| Compound | Space group | Method | Remark | Result | expt. |
|---|---|---|---|---|---|
| FeNi5P | P4/mmm, no. 123 | r²SCAN | - | largest site-resolved magnetic moment 3.37 μ_B; magnetization 0.00 T; magnitude of the spin polarisation P at the Fermi energy 0.00 %; energy gain of the FM state over the most stable alternative spin configuration -22 meV per magnetic atom | - |
| BaFeN2 | Cmce, no. 64 | r²SCAN | - | largest site-resolved magnetic moment 2.51 μ_B; magnetization 0.00 T; energy gain of the FM state over the most stable alternative spin configuration -163 meV per magnetic atom | - |
| Y4InN3 | Cmcm, no. 63 | r²SCAN | the magnetic order is undecided | largest site-resolved magnetic moment 0.07 μ_B; magnetization 0.04 T; magnitude of the spin polarisation P at the Fermi energy 25 % | - |
| Y6TaO12 | R-3, no. 148 | r²SCAN | - | largest site-resolved magnetic moment 0.16 μ_B; magnetization 0.05 T; magnitude of the spin polarisation P at the Fermi energy 100 %; energy gain of the FM state over the most stable alternative spin configuration 15 meV per magnetic atom | - |
| beta-Cu2V2O7 | C2/c | r2SCAN+U | - | largest site-resolved magnetic moment 0.72 μ_B; magnetization 0.00 T; energy gain of the FM state over the most stable alternative spin configuration -8 meV per magnetic atom | Cu2V2O7 (Fdd2): ordered moment 0.93 μB (for Cu, neutron diffraction) |
| Cu3Mg2O5 | Cmmm, no. 65 | r2SCAN+U | - | largest site-resolved magnetic moment 0.57 μ_B; magnetization 0.00 T; energy gain of the FM state over the most stable alternative spin configuration -142 meV per magnetic atom | - |
| spinel MgV2O4 | - | r²SCAN | - | largest site-resolved magnetic moment 1.48 μ_B; magnetization 0.00 T; energy gain of the FM state over the most stable alternative spin configuration -33 meV per magnetic atom | ordered moment 0.47 μB (for V, the component along c, at a low temperature, by neutron diffraction, on a single crystal) |
| Cs3(O2)2 | Fdd2, no. 43 | r2SCAN+rVV10 | the magnetic order is undecided | largest site-resolved magnetic moment 0.19 μ_B; magnetization 0.07 T; energy gain of the FM state over the most stable alternative spin configuration 2 meV per magnetic atom | - |
| hübnerite (MnWO4) | - | r2SCAN+U | - | largest site-resolved magnetic moment 4.18 μ_B; magnetization 0.00 T; energy gain of the FM state over the most stable alternative spin configuration -5.8 meV per magnetic atom | ordered moment 4.5 μB (wolframite, monoclinic P2/c, for Mn, 9 K, neutron diffraction) |
| Cr8Tc | R-3, no. 148 | r²SCAN | - | largest site-resolved magnetic moment 2.30 μ_B; magnetization 0.00 T; magnitude of the spin polarisation P at the Fermi energy 0.00 %; energy gain of the FM state over the most stable alternative spin configuration -233 meV per magnetic atom | - |
| Zr6Mn7 | C2/m, no. 12 | r2SCAN+rVV10 | the magnetic order is undecided | largest site-resolved magnetic moment 3.29 μ_B; magnetization 0.15 T; magnitude of the spin polarisation P at the Fermi energy 1 % | - |
| Sr2FeAlPO3 | P4/nmm, no. 129 | r²SCAN | - | largest site-resolved magnetic moment 2.46 μ_B; magnetization 0.00 T; magnitude of the spin polarisation P at the Fermi energy 0.00 %; energy gain of the FM state over the most stable alternative spin configuration -315 meV per magnetic atom | - |
| La2Ni3Ge | P-6m2, no. 187 | r²SCAN | the magnetic order is undecided | largest site-resolved magnetic moment 0.35 μ_B; magnetization 0.05 T; magnitude of the spin polarisation P at the Fermi energy 6 %; energy gain of the FM state over the most stable alternative spin configuration 0.0 meV per magnetic atom | - |
| Bi2NiTcO6 | C2/c | r2SCAN+U | the magnetic order is undecided | largest site-resolved magnetic moment 1.69 μ_B; magnetization 0.09 T; energy gain of the FM state over the most stable alternative spin configuration -19 meV per magnetic atom | - |
| Mn3FeGe2 | Ibam | r²SCAN | - | largest site-resolved magnetic moment 3.72 μ_B; magnetization 0.00 T; magnitude of the spin polarisation P at the Fermi energy 0.00 %; energy gain of the FM state over the most stable alternative spin configuration -18 meV per magnetic atom | - |
| Co4ZnSi3 | R3, no. 146 | r²SCAN | - | largest site-resolved magnetic moment 0.69 μ_B; magnetization 0.29 T; magnitude of the spin polarisation P at the Fermi energy 44 %; energy gain of the FM state over the most stable alternative spin configuration 27 meV per magnetic atom | - |
| Li5Ti2V3O10 | P-1, no. 2 | r2SCAN+U | the magnetic order is undecided | largest site-resolved magnetic moment 2.03 μ_B; magnetization 0.13 T; energy gain of the FM state over the most stable alternative spin configuration -161 meV per magnetic atom | - |
| CaCu6O8 | Fm-3m, no. 225 | r2SCAN+U | - | largest site-resolved magnetic moment 0.50 μ_B; magnetization 0.24 T; magnitude of the spin polarisation P at the Fermi energy 100 %; energy gain of the FM state over the most stable alternative spin configuration 5 meV per magnetic atom | - |
| Tb2Mg3Co2 | Cmmm, no. 65 | r²SCAN | 4f moments left out | largest site-resolved magnetic moment 1.46 μ_B; magnetization 0.00 T; magnitude of the spin polarisation P at the Fermi energy 0.00 %; energy gain of the FM state over the most stable alternative spin configuration -28 meV per magnetic atom | - |
| Fe5Al3 | Im-3m, no. 229 | r²SCAN | - | largest site-resolved magnetic moment 2.77 μ_B; magnetization 1.41 T; magnitude of the spin polarisation P at the Fermi energy 50 %; energy gain of the FM state over the most stable alternative spin configuration 23 meV per magnetic atom | - |
| Mg2ScCr3S8 | R-3m, no. 166 | r²SCAN | - | largest site-resolved magnetic moment 2.79 μ_B; magnetization 0.00 T; energy gain of the FM state over the most stable alternative spin configuration -2 meV per magnetic atom | - |
| Ti2V(PO4)3 | R3c, no. 161 | r2SCAN+U | the magnetic order is undecided | largest site-resolved magnetic moment 2.30 μ_B; magnetization 0.00 T; energy gain of the FM state over the most stable alternative spin configuration -23 meV per magnetic atom | - |
| V2SiO5 | I41/amd, no. 141 | r²SCAN | - | largest site-resolved magnetic moment 1.43 μ_B; magnetization 0.00 T; energy gain of the FM state over the most stable alternative spin configuration -77 meV per magnetic atom | - |
| alpha-MnTe | - | r²SCAN | - | largest site-resolved magnetic moment 4.38 μ_B; magnetization 0.00 T; energy gain of the FM state over the most stable alternative spin configuration -151 meV per magnetic atom | ordered moment 4.62 μB (single crystal, for Mn, 2 K, single-crystal neutron diffraction) |